Simulation summary

Formula	Symmetry	System	Theory	Remark	Result	expt.
zirconium tin sulfide (ZrSnS<sub>4</sub>)	P2/m, monoclinic	-	PBE+D3(BJ)	-	volume 22.2 A^3/atom	-
Y<sub>2</sub>CaTe<sub>2</sub>Se<sub>2</sub>	P2/m, monoclinic	As atom occupying a Se lattice site (As<sub>Se</sub>), substitution level 1/8	DFT-PBEsol	-	ΔE<sub>sub</sub> 2.52 eV	-
hafnium zirconium tin nitride (Hf<sub>2</sub>ZrSn<sub>3</sub>N<sub>8</sub>)	P1, triclinic	neutral Sn vacancy (V<sub>Sn</sub>) (site 3 of 3), pure-element reservoirs, 28-atom supercell	DFT-r2SCAN	doubtful: it includes the strain energy of another functional's geometry	formation enthalpy 7.99 eV	-
manganese palladium germanide (MnPdGe)	P-62m, hexagonal	-	DFT (LDA)	-	volume 13.7 A^3/atom	volume = 15.17 Å³/atom (diffraction)
lanthanum ruthenium phosphide (LaRu<sub>2</sub>P<sub>2</sub>)	I4/mmm, tetragonal	-	DFT-PBE	-	heat of formation -1.05 eV atom⁻¹	-
Ti<sub>6</sub>ZnSn intermetallic	P-6m2, hexagonal	neutral Ti vacancy (V<sub>Ti</sub>) (site 2 of 2), supercell of 24 atoms	DFT-PBE	-	calculated gap between the highest occupied and lowest unoccupied levels 0.000 eV	-
Sn3SiO8	C2	-	rigid-ion Morse (force field)	-	bulk modulus 156 GPa	-
Mn2SeSO8	Amm2	-	DFT-r2SCAN	-	orientationally averaged effective hole mass (harmonic average) 1.253 m_0; largest atomic spin magnetic moment 4.579 Bohr magnetons; ΔH<sub>mix</sub> relative to MnSO<sub>4</sub> (Cmcm) and MnSeO<sub>4</sub> (Cmcm) 6.081 meV per atom	-
Ni<sub>2</sub>Al<sub>5</sub> intermetallic	P6<sub>3</sub>/mmc, hexagonal	-	SevenNet-l3i5 (machine-learned potential)	-	second-order elastic constant C<sub>44</sub> 41.62 GPa; VRH Poisson's ratio 0.352	-
YSc2N3	P-3m1	-	PW91	-	calculated gap between the highest occupied and lowest unoccupied levels 0.000 eV	-
lead zirconium tin oxide (PbZrSn<sub>2</sub>O<sub>8</sub>)	Cmm2, orthorhombic	-	SevenNet-0+D3(BJ) (machine-learned potential)	-	volume 13.0 A^3/atom	-
FeNiB2	I-4m2	Cu substituting for Ni, 25% Cu	DFT-PBEsol	-	length of lattice vector a 2.937 angstrom; unit cell dimension c 14.55 angstrom; avg. dopant–NN distance (7 neighbors) 2.234 angstrom; relative change in mean atomic volume 0.849 %	-
ZrGeSi	Fdd2, orthorhombic	-	optB88-vdW	-	electronic DOS in a window of about ±0.2 eV centered on the Fermi energy 0.346 states/eV per atom	-
(11-20) Ga<sub>3</sub>PAsSb surface	P3m1, trigonal	6.2 Å slab	MS2	-	E<sub>vac</sub> − E<sub>VBM</sub> 5.19 eV	-
(100) Si<sub>2</sub>CGe surface	Pmn2<sub>1</sub>, orthorhombic	6.7 Å slab	DFT-PBEsol	-	electron affinity 4.55 eV	-
scandium aluminum nitride (ScAl<sub>3</sub>N<sub>4</sub>)	Pm-3m, cubic	neutral Al vacancy (V<sub>Al</sub>), supercell of 32 atoms	r2SCAN+D3(BJ)-ATM	doubtful: the moment doesn't fit the electron count, so bands are partly filled on this k-mesh	net magnetic moment of the simulation cell (spin only) 1.346 Bohr magnetons; largest atomic spin magnetic moment 0.123 Bohr magnetons	-
sodium silver copper chloride (NaAg<sub>2</sub>Cu<sub>3</sub>Cl<sub>6</sub>)	P31m, trigonal	-	GFN1-xTB (tight binding)	-	Voigt–Reuss–Hill shear modulus 5.54 GPa; Hill Young's modulus E<sub>H</sub> 15.90 GPa; max. Γ phonon freq. (computed cell) 257.8 1/cm	-
indium gallium oxide (InGaO<sub>3</sub>)	R32, rhombohedral	-	HSE06@PBE	-	calculated E<sub>g</sub> 3.29 eV	InGaO3 (β-Ga2O3 type, C2/m): band gap = 3.3 eV (approximate)
w-BN	P63mc	(11-20) surface, 5.1 Å film	HSE06@PBE	-	E<sub>vac</sub> − E<sub>VBM</sub> 7.47 eV	-
Hf2CN	R-3m	(11-20) surface, 9.7 Å film	DFT-PBEsol	-	mean nearest-neighbour (NN) spacing 2.191 angstrom; film thickness measured between the outermost atomic centers 8.043 angstrom; shortest interatomic distance 2.145 angstrom	-
ZnAl<sub>2</sub> intermetallic	P-3m1, trigonal	(10-10)-oriented surface, 12.1 Å slab	PBE+D3	doubtful: it includes the strain energy of another functional's geometry	E<sub>surf</sub> 1.19 J/m2	-
lanthanum boride (LaB<sub>6</sub>)	Pm-3m, cubic	neutral La vacancy (V<sub>La</sub>), supercell of 28 atoms	rSCAN	-	electronic DOS in a window of about ±0.4 eV centered on the Fermi energy 0.058 states/eV per atom	-
Bi<sub>2</sub>BrCl<sub>5</sub>	-	ultrathin sheet	WC	doubtful: it includes the strain energy of another functional's geometry	mixing energy relative to isostructural BiBr<sub>3</sub> and BiCl<sub>3</sub> sheets 0.565 meV per atom	-
aluminum indium nitride (Al<sub>5</sub>InN<sub>6</sub>)	P31m, trigonal	(10-10)-oriented surface, 9.6 Å slab	DFT-r2SCAN	doubtful: it includes the strain energy of another functional's geometry	E<sub>surf</sub> 2.30 J/m2	-
MgCdZnO3	P3m1	Li substituting for Zn, 1 in 4	DFT-PBE	-	net magnetic moment of the simulation cell (spin only) 1 Bohr magnetons; largest atomic spin magnetic moment 0.122 Bohr magnetons	-
orthorhombic Ni<sub>3</sub>Sb	-	-	DFT-PBE	-	volume 13.0 A^3/atom	volume = 13.02 Å³/atom (diffraction)
lithium manganese nitride (Li<sub>2</sub>MnN<sub>2</sub>)	P-3m1, trigonal	C atom occupying a N lattice site (C<sub>N</sub>), doped with 4.17% carbon	r2SCAN+rVV10	-	net magnetic moment of the simulation cell (spin only) 35 Bohr magnetons; largest atomic spin magnetic moment 2.967 Bohr magnetons	-
4H-SnS2	P63mc	sheet, 4 layers	HSEsol	-	calculated E<sub>g</sub> 1.98 eV	bulk SnS2 (4-layer polytype, P63mc): band gap = 2.22 eV (optical absorption)
Fe<sub>4</sub>Ba<sub>2</sub>P<sub>3</sub>Br<sub>3</sub>	Amm2, orthorhombic	-	DFT-PBEsol	-	volume 22.1 A^3/atom	-
B4AlSb5	Cm	neutral B vacancy (site 2 of 2), 30-atom cell	DFT-PBE	-	calculated gap between the highest occupied and lowest unoccupied levels 0.000 eV	-
(11-20) WSiC<sub>2</sub> surface	R3m, rhombohedral	7.8 Å slab	DFT-r2SCAN	-	electronic DOS in a window of about ±0.2 eV centered on the Fermi energy 0.380 states/eV per atom	-
AgCuO4	Imma	-	PBE+D3(BJ)	doubtful: it includes the strain energy of another functional's geometry	heat of formation 0.33 eV atom⁻¹	-